DFT results

r2SCAN+D3(BJ) run on TaF5 (#87) finished: volume = 13.6 Å³ per atom [experiment: TaF5 (C2/m): volume = 14.23 Å³/atom (diffraction)]
DFT-PBE run on B20 CoSi (#198), ε_[001] = -1%, uniaxial (remark: without LO-TO splitting) finished: highest zone-center phonon frequency = 429 cm⁻¹ [experiment: unstrained CoSi (B20 cubic, P213): highest zone-centre phonon = 423.4 cm⁻¹ (single crystal, 40 K, inelastic neutron scattering)]
DFT-r2SCAN run on Fe3NiB2 (#63) finished: lattice constant a = 7.109 Å, lattice constant b = 7.265 Å, lattice constant c = 4.186 Å, density = 7.615 g/cm³, mean distance to the nearest neighbour = 2.137 Å, shortest distance from Fe to its first shell of neighbours = 2.167 Å
DFT-PBE run on InHgAsS3 (#9), +1.5% equibiaxial strain in (001) finished: hole mass (harmonic mean over directions) = 0.583 m_e, energy relative to the unstrained cell = 0.436 meV/atom, mean in-plane stress, positive in tension = 0.215 GPa
PW91 run on face-centered cubic Ag finished: volume = 18.0 Å³ per atom [experiment: volume = 17.05 Å³/atom (293 K, diffraction)]
DFT (LDA) run on Ta3W2Ru5 (P4/mmm) finished: formation energy = -0.07 eV per atom
MACE-MPA-0 (machine-learned potential) run on Pd2GeSi (#11) finished: volume = 15.5 Å³ per atom
rigid-ion Morse (force field) run on GeSi3O8 (#10), +1% equibiaxial strain in (010) finished: energy relative to the unstrained cell = 2.135 meV/atom, mean in-plane stress, positive in tension = 3.885 GPa
DFT-r2SCAN run on CdSeMoO6, 2D slab finished: mean distance to the nearest neighbour = 1.806 Å, height between the outermost atoms = 7.844 Å, lattice constant a = 5.184 Å, mean distance from the Se site to its 4 nearest neighbours = 1.885 Å
DFT-PBE run on Hf5Al2C3 (#166) (remark: doubtful: it includes the strain energy of another functional's geometry) finished: formation energy = -0.79 eV per atom
PET-OMat-S (machine-learned potential) run on 33R-SiC, ε_[1-100] = -1%, uniaxial finished: energy relative to the unstrained cell = 1.481 meV/atom, uniaxial stress, positive in tension = -4.577 GPa
GFN1-xTB (tight binding) run on GeSi5N8 (Pm), -0.75% biaxial strain in the (100) plane finished: volume = 11.5 Å³ per atom
SevenNet-0 (machine-learned potential) run on YLuSi2O7 (#5) finished: shear modulus (Hill average) = 59.72 GPa, Young's modulus (Hill average) = 157.1 GPa, Poisson's ratio (Hill average) = 0.315, longitudinal speed of sound in a polycrystal = 6.655 km/s, transverse speed of sound in a polycrystal = 3.457 km/s, elastic Debye temperature = 489.2 K
DFT-PBE run on cubic AlN (#216), ε_[001] = +1%, uniaxial finished: density = 3.184 g/cm³, mean distance to the nearest neighbour = 1.908 Å, shortest distance from Al to its first shell of neighbours = 1.908 Å, longest distance from Al to its first shell of neighbours = 1.908 Å, mean transverse strain = -0.340 % [experiment: unstrained AlN (hexagonal, P63mc): density = 3.255 g/cm³ (298 K)]
SevenNet-0 (machine-learned potential) run on BiVO3 (#160) (remark: without LO-TO splitting) finished: highest zone-center phonon frequency = 464 cm⁻¹
DFT-PBE run on LiAg2 (#227), +2% (001) biaxial strain, out-of-plane dimension fixed finished: density of states within about 0.2 eV of the Fermi level = 0.330 states/eV per atom, energy relative to the unstrained cell = 5.084 meV/atom, mean in-plane stress, positive in tension = 2.089 GPa
revPBE run on PdPt3Si4 (#6) finished: volume = 15.5 Å³ per atom
DFT-PBE run on InGaAlP3 (#156) finished: computed smallest direct gap = 1.160 eV
MACE-MPA-0 (machine-learned potential) run on ScBN2 (#123) finished: formation energy = 0.00 eV per atom
DFT (LDA) run on eta′-Cu6Sn5, -1% equibiaxial strain in (001) finished: density of states within about 0.4 eV of the Fermi level = 0.325 states/eV per atom
MS2 run on WPtS2Se2 (P-3m1) (remark: doubtful) finished: density of states within about 0.2 eV of the Fermi level = 0.175 states/eV per atom
PET-OMAD-S (machine-learned potential) run on K2Sr3La2O7 (#71), ε_[100] = -1.2%, uniaxial finished: energy relative to the unstrained cell = 1.631 meV/atom, uniaxial stress, positive in tension = -2.438 GPa
DFT (LDA) run on GeSn3S5Se3 (#6), +1.6% (001) biaxial strain, out-of-plane dimension fixed finished: computed smallest direct gap = 0.352 eV
DFT-PBE run on TiMnO4 (#65) finished: lowest optical phonon at the zone centre (negative if imaginary) = 84.22 cm⁻¹
PET-OMAD-S (machine-learned potential) run on hexagonal K3As finished: volume = 36.5 Å³ per atom [experiment: volume = 36.99 Å³/atom (diffraction)]
PBE+D3(BJ) run on 2H-WSe2 (P63/mmc), +1.5% shear strain between [1-100] and [0001] finished: static dielectric constant = 13.3 [experiment: unstrained WSe2 (P63/mmc): static permittivity = 16 (in the basal plane)]
DFT-PBEsol run on Mg4TiSiO8 (F-43m) finished: lowest optical phonon at the zone centre (negative if imaginary) = 185.4 cm⁻¹, mean electronic relative permittivity = 3.443, long-wavelength refractive index (mean over directions) = 1.856, birefringence (extraordinary less ordinary index) = 0.000
rev-vdW-DF2 run on Sn2OF2 (#12), +0.5% equibiaxial strain in (001) finished: volume = 18.8 Å³ per atom [experiment: unstrained Sn2OF2 (C2/m): volume = 18.87 Å³/atom (diffraction)]
DFT (LDA) run on Ga3AlN3P (#156) finished: density of states within about 0.2 eV of the Fermi level = 0.057 states/eV per atom
MACE-MPA-0 (machine-learned potential) run on ReTcB4 (#12), +1.5% (001) biaxial strain, out-of-plane dimension fixed finished: energy relative to the unstrained cell = 9.287 meV/atom, mean in-plane stress, positive in tension = 10.65 GPa
DFT-r2SCAN run on La2Mg17 (#166) finished: density = 2.440 g/cm³, mean distance to the nearest neighbour = 3.045 Å, lattice constant a = 10.33 Å, lattice constant c = 15.26 Å, mean distance from the Mg site to its first shell of neighbours = 3.177 Å
DFT-PBE run on Li4MnCo3O8 (#166), -3% equibiaxial strain in (0001) finished: largest spin moment on one atom = 1.922 μB, energy relative to the unstrained cell = 18.83 meV/atom, mean in-plane stress, positive in tension = -12.44 GPa